Calculated properties

| compound | space group | system | expt. | theory | remark | result |
|---|---|---|---|---|---|---|
| CaSb2Zr | R-3m, #166 | compare: mixture | - | RPBE against the same mixture relaxed again | - | energy in RPBE above the mixture of its competing phases 5 meV per atom |
| calcite-type GaBO3 | R-3c | - | - | HSE06 | - | net magnetic moment 0.00 μB/atom |
| InS6Zr3 | P-31m, #162 | - | - | r²SCAN | - | density 3.57 g/cm³; energy above competing phases 11 meV/atom; cohesive energy 5.31 eV/atom; states at Fermi level 0.35 per eV per atom |
| BaLaCuTiO6 | Pma2 | - | - | r2SCAN+U | - | formation energy -2.87 eV/atom |
| HLa3O4Se | R-3m, #166 | - | - | optB86b-vdW | - | net magnetic moment 0.00 μB/atom |
| GeLi2PbS3 | R3m, #160 | - | - | r²SCAN | - | formation energy -0.83 eV/atom |
| Al2Ca3O12Si3 | Ia-3d, #230 | - | volume 10.44 Å³/atom (diffraction) | r²SCAN | - | volume 10.4 Å³/atom |
| O6RbThTi2 | Pm-3m, #221 | - | - | r²SCAN | - | shear modulus 95 GPa; Young's modulus 243 GPa |
| CdCu2In2Se5 | Cm, #8 | - | - | HSE06 | - | computed band gap 0.60 eV |
| ordered Ta1.5Nb0.5Ni | Fd-3m, #227 | - | - | r²SCAN | - | spin polarisation of the current, negative for the minority spin 0.00 %; lowest plasma frequency of any direction 2.25 eV; highest plasma frequency of any direction 2.25 eV; resistivity times mean free path 16.2 10⁻¹⁶ Ω m²; resistivity times mean free path, along the best axis 16.2 10⁻¹⁶ Ω m²; resistivity times mean free path, along the worst axis 16.2 10⁻¹⁶ Ω m² |
| Ca8PbCu7F32 | Cmmm | - | - | r2SCAN+U | the magnetic order is undecided | net magnetic moment 0.02 μB/atom |
| B20 RuGe | P213 | (201) surface | - | r²SCAN | - | surface energy 1.88 J/m2 |